Computed values

Compound & Space group & Functional & Result \\
\hline
Ca1 Cs1 O4 P1 & P31c, no. 159 & a hybrid's calculation of manganese's light (HSE06 ΔSCF on r²SCAN+U's structure, scaled to measurement) & energy of Mn²⁺'s emission 2.47 eV \\
H/Ge2/CH3 stack (−2.5% strain, 1.2E13 electrons/cm²) & - & LDA (rigid bands) & Stark shift of the gap -14 meV; gate voltage 2.14 V; capacitance-equivalent thickness 2.07 nm \\
Cu3 Mg2 O6 Sb1 & C2/m, no. 12 & DFT-r2SCAN & energy of formation -1.70 eV/atom \\
Ge2 N3 Na1 & Cmc21, no. 36 & DFT-r2SCAN & energy of formation -0.21 eV/atom \\